Simulation summary

[PBEsol] CaF2-type CoSi₂, uniaxial strain ε = +2% along [110]: average volume per atom = 12.6 A^3/atom; vs measured: unstrained CoSi2 (Fm-3m): volume 12.87 Å³/atom (diffraction)
[PBEsol] trigonal CaCd₂P₂ [P3̄m1, No. 164]: unit-cell edge length a = 4.252 Å, lattice constant c = 6.930 Å, D_calc = 5.002 g/cm³, mean distance to the closest neighbouring atom = 2.672 Å; vs measured: a = 4.277, c = 7.031 Å (CaAl2Si2 type, X-ray diffraction), density 4.87 g/cm³ (CaAl2Si2 type, X-ray density, X-ray diffraction)